Calculated properties

Formula	Space group	System	measured	Method	Remark	Result
As5 Ga8 In2 Sb5	Cm	(001) plane strained biaxially by +1%	-	PBEsol	doubtful: the gap is so narrow that the bands may be crossed or inverted	theoretical minimum direct band gap 0.051 eV
ZnCdGa4O8	F-43m	-	-	PBEsol	-	formation enthalpy -1.80 eV per atom
AgInTe2	R3m	-	AgInTe2 (I-42d): formation enthalpy -115 kJ/mol (at 298 K, by electromotive force measurements)	PBEsol	-	formation enthalpy -0.17 eV per atom
half-Heusler TiCoAs	F-43m	at 5 GPa	-	PBE	-	V/N 14.3 Å3/atom
Ga2 Li2 Se3 Te1	P3m1	-	-	LDA	-	DOS near EF (about ±0.2 eV) 0.368 states/eV per atom
Cd2 Te3 Zn1	Cm	ε_[001] = -0.5%, uniaxial	-	PET-MAD-S 1.6 (machine-learned potential)	-	V/N 32.8 Å3/atom
rock salt baria	-	-	smallest direct gap 3.98 eV (NaCl type, single crystal, 2 K, direct gap at X point)	HSE06	-	theoretical minimum direct band gap 3.413 eV
Cr1 Fe1 Pt2	Pmmm	-	-	PBE	-	DOS near EF (about ±0.4 eV) 0.883 states/eV per atom; highest spin magnetic moment among all atomic sites 2.990 μ_B
zinc blende aluminum monophosphide	F-43m	-	smallest direct gap 3.62 eV (zincblende, 300 K, excitonic gap, photoluminescence)	r2SCAN+D4	-	theoretical minimum direct band gap 4.025 eV
B2 RhAl	Pm-3m	-	-	PBE	-	DOS near EF (about ±0.2 eV) 0.296 states/eV per atom; mean Fermi speed 5.391 10⁵ m/s; VRH shear modulus G 91.53 GPa; VRH Young's modulus 237.7 GPa; c11 290.3 GPa; c12 149.7 GPa
Na1 Pt2 S3	R-3m	-	-	PBEsol	-	formation enthalpy -0.64 eV per atom
Mo1 O4 W1	P-6m2	(0001) biaxial strain, ε∥ = -3%, ε⊥ = 0	-	PBE+D3(BJ)	doubtful	elastic strain energy 47.86 meV/atom